DFT results

| compound | symmetry | case | observed | theory | remark | theoretical band gap Eg [eV] |
|---|---|---|---|---|---|---|
| NiPS₃ | No. 12 | biaxial ε∥ = +0.5%, (001) plane | unstrained NiPS3 (monoclinic layered, C2/m): band gap = 1.8 eV (single crystal, spectroscopic ellipsometry) | PBE+D3(BJ) | - | 0.45 |
| ScTaO₄ | No. 65 | - | - | r2SCAN meta-GGA | - | 3.08 |
| Tl₆TeO₆ | No. 148 | - | - | DFT (PBE) | - | 1.54 |
| WS2 | - | sheet, on the lattice of WSe2 | - | HSE06 hybrid DFT | - | 1.35 |
| ordered LiTa₀.₅Nb₀.₅O₃ | No. 38 | biaxial ε∥ = +1.5%, (100) plane | - | DFT (PBE) | - | 3.42 |
| Al2B3N5 | Cm | -4.5% biaxial strain in the (001) plane | - | HSE06 hybrid DFT | - | 3.58 |
| tetragonal ZrO₂ | - | +3% (001) biaxial strain, out-of-plane dimension fixed | unstrained ZrO2 (tetragonal, P42/nmc): band gap = 5.8 eV | HSE06 hybrid DFT | - | 5.15 |
| ZnO | P42/mnm | - | ZnO (P63mc): band gap = 3.44 eV | HSE06 hybrid DFT | - | 2.53 |
| HfZrP2F2 | - | sheet | - | HSE06@PBE | - | 1.61 |
| Rh2Sb | Fm-3m | - | - | MS2 | - | 0.00 |
| Ruddlesden-Popper Sr2ZrO4 | I4/mmm | -1.5% biaxial strain in the (001) plane | - | HSE06@PBE | - | 5.29 |
| Al₆NP₅ | No. 21 | - | - | mBJ | - | 1.92 |
| CdS | No. 186 | at 0.5 GPa | CdS (phase not stated) at ambient pressure: band gap = 2.4 eV (bulk macrocrystals) | DFT-LDA | - | 1.20 |
| OsPAs | No. 31 | at 2 GPa | - | GW (G₀W₀@PBE) | - | 1.04 |
| CaTiO₃ | No. 148 | - | CaTiO3 (Pnma): band gap = 3.6 eV (approximate) | DFT (PBEsol) | - | 3.68 |
| HfZr₂S₆ | - | two-dimensional structure | - | HSE06@PBE | - | 2.07 |
| K₂AgFeF₆ | No. 225 | - | - | PBE+U | not the ground state | 1.83 |
| TiNb₂CN₂ | No. 156 | uniaxially strained by +2.4% along [112̄0] | - | DFT (PBEsol) | - | 0.00 |
| Zr2Ti3 | R-3m | - | - | DFT (PBEsol) | - | 0.00 |
| ZrNCl | - | sheet, -2.4% biaxial strain in its plane | - | r2SCAN meta-GGA | - | 2.50 |
| Ge3Hf3N8 | Pm | - | - | HSE06@PBE | - | 2.63 |
| ordered InGa₀.₅Al₀.₅O₃ | No. 146 | - | - | PBE0@PBE | - | 4.24 |
| HfZr4C2N3 | Cm | -2.4% biaxial strain in the (001) plane | - | r2SCAN meta-GGA | - | 0.00 |
| ZrSnS₄ | No. 10 | uniaxially strained by +1% along [001] | - | HSE06 hybrid DFT | - | 0.41 |
| GeZnO₂ | No. 99 | - | - | r2SCAN meta-GGA | - | 1.70 |
| InGaAl4N6 | Cm | +1.6% biaxial strain in the (100) plane, other dimensions held | - | HSE06@PBE | - | 3.55 |
| TiTaNbRu₉ | No. 99 | - | - | DFT (PBE) | - | 0.00 |
| nevskite (BiSe) | P-3m1 | - | - | revPBE+D3(BJ) | - | 0.00 |
| GeO | No. 64 | - | - | HSE06@PBE | - | 2.68 |
| ordered Mg₀.₅Cd₀.₅Sc₂Se₄ | No. 216 | - | - | PBE0 | - | 2.37 |
| Sc3Al2N5 | R-3m | +0.8% biaxial strain in the (0001) plane | - | DFT (PBEsol) | - | 0.42 |
| Ti₂Nb₃N₅ | No. 12 | - | - | r2SCAN meta-GGA | - | 0.00 |